We ran hybrid DFT (HSE06) on a Nb-on-Sn substitution in wurtz-stannite Ag₂CdSnS₄ (1 in 4) and found that its calculated widest band gap in the vicinity of the Fermi level is 1.041 eV, its calculated occupied-unoccupied gap is 0.657 eV, its total spin magnetic moment of the cell is 1 μB and its maximum spin magnetic moment on a single atom is 0.720 μB.
We ran vdW-DF-cx on Sb substituting for Al in wurtzite AlN (P63mc) (1 in 36) and found that its calculated widest band gap in the vicinity of the Fermi level is 2.105 eV and its calculated occupied-unoccupied gap is 2.105 eV. In the lab, undoped AlN (wurtzite, P63mc) shows a band gap of 6.2 eV (298 K).
When a neutral Cd antisite on the Zn site (site 3 of 6) in CdZn₆Se₇ (#160) (42-atom cell) is calculated with DFT (LDA), the calculated widest band gap in the vicinity of the Fermi level is 0.647 eV and the calculated occupied-unoccupied gap is 0.647 eV.
We ran hybrid DFT (HSE06) on a free-standing 2D crystal of ScAgP₂Se₆ and found that its calculated widest band gap in the vicinity of the Fermi level is 2.736 eV and its calculated occupied-unoccupied gap is 2.736 eV.
When a Ti-on-Mg substitution in CaIrO3-type MgGeO₃ (1 in 6) is calculated with B1WC (remark: doubtful: the moment doesn't fit the electron count, so bands are partly filled on this k-mesh), the calculated widest band gap in the vicinity of the Fermi level is 3.446 eV, the calculated occupied-unoccupied gap is 0.000 eV, the total spin magnetic moment of the cell is 1.75 μB and the maximum spin magnetic moment on a single atom is 1.405 μB. In experiments on undoped MgGeO3 (Pbca), the optical gap is 5.68 eV (polycrystal, 295 K, diffuse reflectance).
We ran hybrid DFT (HSE06) on In₃AlN₄ (#156) and found that its calculated widest band gap in the vicinity of the Fermi level is 0.977 eV and its calculated occupied-unoccupied gap is 0.977 eV.
We ran DFT (r2SCAN) on a neutral Ag vacancy in YAgSnTe₃ (#11) (24-atom cell) and found that its calculated widest band gap in the vicinity of the Fermi level is 1.161 eV and its calculated occupied-unoccupied gap is 0.000 eV.
We ran hybrid DFT (HSE06) on a neutral Te vacancy in PtGeTe (#198) (24-atom cell) and found that its calculated widest band gap in the vicinity of the Fermi level is 0.375 eV and its calculated occupied-unoccupied gap is 0.375 eV.
When a neutral In-on-P antisite (site 5 of 5) in In2Al6P5As3 (P3m1) (48-atom cell) is calculated with DFT (LDA) (remark: doubtful: the moment doesn't fit the electron count, so bands are partly filled on this k-mesh), the calculated widest band gap in the vicinity of the Fermi level is 0.434 eV and the calculated occupied-unoccupied gap is 0.000 eV.
We ran LC-ωPBE on a Ru-on-Ga substitution (site 2 of 2) in CaGa₄O₇ (#15) (1 in 16) and found that its calculated widest band gap in the vicinity of the Fermi level is 8.093 eV, its calculated occupied-unoccupied gap is 8.093 eV and its total spin magnetic moment of the cell is 1 μB.
When a Sb-on-S substitution (site 2 of 6) in Sc₂S₃ (#2) (1 in 24) is calculated with hybrid DFT (HSE06), the calculated widest band gap in the vicinity of the Fermi level is 0.817 eV, the calculated occupied-unoccupied gap is 0.817 eV, the total spin magnetic moment of the cell is 1 μB and the maximum spin magnetic moment on a single atom is 0.384 μB. Experiment gives Sc2S3 (Fddd) an optical gap of 2.53 eV (at an unstated temperature, by diffuse reflectance, on a powder).
When a neutral Se antisite on the S site in Ge₄SSe₃ (#7) (32-atom cell) is calculated with optB86b-vdW, the calculated widest band gap in the vicinity of the Fermi level is 0.879 eV and the calculated occupied-unoccupied gap is 0.879 eV. In experiments on GeS0.25Se0.75 (alloy, Pnma), the band gap is 1.27 eV (nanostructure, diffuse reflectance).
We ran hybrid DFT (HSE06) on a neutral Cd vacancy (site 8 of 8) in Cd₄SeTe₃ (#6) (32-atom cell) (remark: doubtful: the run may have ended in a false, metastable or unconverged electronic or spin state) and found that its calculated widest band gap in the vicinity of the Fermi level is 1.100 eV and its calculated occupied-unoccupied gap is 0.000 eV.
When a Ge-on-vanadium substitution in scheelite-type YVO₄ (#88) (1 in 4) is calculated with DD-r²SCANH, the calculated widest band gap in the vicinity of the Fermi level is 4.023 eV, the calculated occupied-unoccupied gap is 0.000 eV, the total spin magnetic moment of the cell is 1 μB and the maximum spin magnetic moment on a single atom is 0.172 μB. When undoped YVO4 (zircon, I41/amd) is measured, the band gap is 3.8 eV (single crystal, optical absorption and reflectance).
We ran BLYP on MgPb2S2Se (P3m1) and found that its calculated widest band gap in the vicinity of the Fermi level is 0.661 eV and its calculated occupied-unoccupied gap is 0.661 eV.
We ran HSE06+D3(BJ) on Br substituting for O in HHgOF (P212121) (1 in 8) and found that its calculated widest band gap in the vicinity of the Fermi level is 2.006 eV and its calculated occupied-unoccupied gap is 0.000 eV.
We ran CAM-B3LYP on a neutral Ge antisite on the Zn site (4-fold site) in Zn₂GeSiN₄ (#6) (32-atom cell) (remark: doubtful) and found that its calculated widest band gap in the vicinity of the Fermi level is 3.877 eV.
When YRhH₆ (#166) is calculated with DD-r²SCANH, the calculated widest band gap in the vicinity of the Fermi level is 2.061 eV and the calculated occupied-unoccupied gap is 2.061 eV.
We ran DFT (r2SCAN) on Sn₂SiGeO₈ (#5) and found that its calculated widest band gap in the vicinity of the Fermi level is 3.306 eV and its calculated occupied-unoccupied gap is 3.306 eV.
When a free-standing 2D crystal of In₂GaTeSe₂ is calculated with HSEsol, the calculated widest band gap in the vicinity of the Fermi level is 2.101 eV and the calculated occupied-unoccupied gap is 2.101 eV.
We ran CAM-B3LYP on a W-on-Cr substitution in SrMnCr₂O₈ (#147) (1 in 6) (remark: not the ground state) and found that its calculated widest band gap in the vicinity of the Fermi level is 5.308 eV, its calculated occupied-unoccupied gap is 5.308 eV, its total spin magnetic moment of the cell is 15 μB and its maximum spin magnetic moment on a single atom is 4.265 μB.
When a neutral interstitial Cu atom in Ca₂PdH₄ (#139) (35-atom cell) is calculated with hybrid DFT (HSE06) (remark: doubtful), the calculated widest band gap in the vicinity of the Fermi level is 0.373 eV.
We ran DD-r²SCANH on a neutral Mg-on-Cd antisite in MgCdZn2Se4 (P3m1) (32-atom cell) and found that its calculated widest band gap in the vicinity of the Fermi level is 2.820 eV and its calculated occupied-unoccupied gap is 2.820 eV.
When a S-on-O substitution (next to 3 Li and 3 Nb) in cation-ordered rock-salt Li₃NbO₄ (1 in 16) is calculated with hybrid DFT (HSE06), the calculated widest band gap in the vicinity of the Fermi level is 4.556 eV and the calculated occupied-unoccupied gap is 4.556 eV.